When Pd5InAs [P4/mmm] is calculated with PBE, the density of states within about 0.2 eV of the Fermi level is 0.158 states/eV per atom.
When ordered InP0.5As0.5 [Cm] (+1% uniaxial strain along [100]) is calculated with MACE-MPA-0 (machine-learned potential), the volume is 28 Å³/atom.
We ran PBE on LiCl [P63mc] (-0.8% uniaxial strain along [0001]) and found that its lattice constant a is 3.932 Å, its lattice constant c is 6.227 Å, its density is 1.688 g/cm³, its mean distance to the nearest neighbour is 2.384 Å, its shortest distance from Li to its first shell of neighbours is 2.384 Å and its longest distance from Li to its first shell of neighbours is 2.386 Å. As measured, LiCl (P63mc) has a = 3.852, c = 6.118 Å (film, 223 K, powder X-ray diffraction). As measured, unstrained LiCl (Fm-3m) has a density of 2.1 g/cm³ (given as relative density).
When a 2D slab of BiSbSTe2 is calculated with PBEsol (remark: without LO-TO splitting), the highest zone-center phonon is 231 cm-1.
When gray Se is calculated with r²SCAN+D3(BJ), the bulk modulus is 19 GPa. Experiment gives it a bulk modulus of 9.1 GPa (hexagonal, 298 K).
When h-BN (+2% biaxial strain in the (0001) plane) is calculated with LDA, the electron effective mass is 0.50 m_e.
We ran PBEsol on PbTiO2Te [P4mm] and found that its elastic constant C13 is 67.69 GPa, its elastic constant C33 is 107.1 GPa, its elastic constant C44 is 21.03 GPa, its Poisson's ratio (Hill average) is 0.334, its longitudinal speed of sound in a polycrystal is 4.461 km/s and its transverse speed of sound in a polycrystal is 2.226 km/s.
When NaPt2S3 [R-3m] is calculated with PBEsol, the density is 6.939 g/cm³, the mean distance to the nearest neighbour is 2.444 Å, the lattice constant a is 7.053 Å, the lattice constant c is 16.98 Å and the mean distance from the Na site to its 6 nearest neighbours is 3.050 Å.
When antifluorite Be2C (+3% uniaxial strain along [110], other dimensions held) is calculated with PBEsol (remark: without LO-TO splitting), the highest zone-center phonon is 713 cm-1.
We ran PBEsol on MnGeO3 [R3c] (at 2.5 GPa) (remark: not the ground state) and found that its magnetic moment is 1.0 μB/atom.
When spinel Na2WO4 (+1.6% biaxial strain in the (001) plane) is calculated with PBE, the volume is 14 Å³/atom. Measurements on unstrained Na2WO4 (Fd-3m) find a volume of 13.59 Å³/atom (298 K, diffraction).
We ran PBEsol on ordered In0.5Al0.5N [P-6m2] (remark: without LO-TO splitting) and found that its highest zone-center phonon is 665 cm-1.